tetragonal ZnTa2O6 [#136], +3% [001] uniaxial strain / DFT (PBEsol) / static permittivity 46.2 [expt.: unstrained ZnTa2O6 (Pbcn): static permittivity 38 (ceramic, 298 K)]
orthorhombic La2PtCuZn4 [#38] / DFT (r2SCAN) / density of states within about 0.2 eV of the Fermi level 0.415 states/eV per atom
SnPt2Se6 [P-3m1], +1% biaxial strain in the (0001) plane / HSE06+D3(BJ) / calculated band gap 0.00 eV
tetragonal Hf2Pt3 [#139] / OFR2 / density of states within about 0.2 eV of the Fermi level 0.436 states/eV per atom
monoclinic BaHBrCl [#6] / DFT (PBEsol) / shear modulus (Hill average) 10.06 GPa / Young's modulus (Hill average) 27.19 GPa / highest zone-centre vibration of the computed cell 4126 cm⁻¹ / energy of mixing from BaHBr2 and BaHCl2 in the P2/m structure 11.99 meV/atom / Poisson's ratio (Hill average) 0.351 / longitudinal speed of sound in a polycrystal 3.282 km/s
Rb3K3OSe2 [Fmm2], on the lattice of Rb3K3OTe2 / DFT (r2SCAN) / lowest optical phonon at the zone centre (negative if imaginary) -46.21 cm⁻¹ / mean electronic relative permittivity 3.664 / long-wavelength refractive index (mean over directions) 1.914
tetragonal MgMnNi4Au2N2 [#139], -3% (100) biaxial strain / MACE-MPA-0 (machine-learned potential) (remark: not the ground state) / volume 11.6 Å³ per atom
cubic MgTiIrGa [#216], keeping the MgTiIrAl lattice / hybrid DFT (HSE06) / calculated band gap 1.63 eV
CaB2Te4 [Cccm] / DFT (PBEsol) / bulk modulus 35 GPa
cubic TaCoSi [#216] / DFT (r2SCAN) / volume 14.6 Å³ per atom
CTe2 [Pa-3] / vdW-DF2 / energy of formation 0.89 eV per atom
Mn2IrGe [P4/mmm] / MS-B86bl / volume 13.7 Å³ per atom
orthorhombic Sr2IrGe [#38] / PET-OMAD-S (machine-learned potential) / energy of formation -0.45 eV per atom
α-PtO2 [#186], -1% (0001) biaxial strain / DFT (LDA) / calculated smallest direct gap 1.827 eV
orthorhombic CaS3 [#41] / DFT (PBEsol) / hole mass (harmonic mean over directions) 0.606 m_e / highest zone-centre vibration of the computed cell 479.6 cm⁻¹
ZnSnN2 [R3m] / PET-MAD-S 1.6 (machine-learned potential) / energy of formation -0.02 eV per atom
monoclinic VTeSe [#10] / rVV10 / net moment 0.27 μB per atom
BaHfAs2 [P63/mmc] / r2SCAN+SOC / energy of formation -1.29 eV per atom
MgLiVO4 [Cmcm], at 5 GPa / DFT (r2SCAN) / lattice constant a 5.542 Å / lattice constant b 8.460 Å / lattice constant c 6.118 Å / density 3.385 g/cm³ / mean distance to the nearest neighbour 1.775 Å [expt.: MgLiVO4 (Cmcm): a = 5.628, b = 8.612, c = 6.238 Å (293 K, diffraction, on the paper's own axes)]
trigonal YGa4AlN6 [#156] / DFT (PBEsol) (remark: without LO-TO splitting) / top optical phonon 756 cm⁻¹
InGa2Al3Sb6 [Pmm2] / PET-OMAD-S (machine-learned potential) / elastic Debye temperature 245.9 K
Sc2SbSe [P4/mmm] / DFT (PBEsol) / density of states within about 0.2 eV of the Fermi level 0.448 states/eV per atom / mean Fermi velocity 5.526 10⁵ m/s / shear modulus (Hill average) 45.13 GPa / Young's modulus (Hill average) 113.7 GPa / elastic constant C11 132.2 GPa / elastic constant C12 78.07 GPa
triclinic GaPO2Se2 [#1] / DFT (PBEsol) / energy of formation -1.12 eV per atom
monoclinic ordered Al1.5Ga0.5O3 [#7], -2% [010] uniaxial strain / LMBJ / calculated band gap 6.59 eV [expt.: Al1.5Ga0.5O3 (alloy, R-3c): band gap 7.88 eV (film, XPS energy-loss onset)]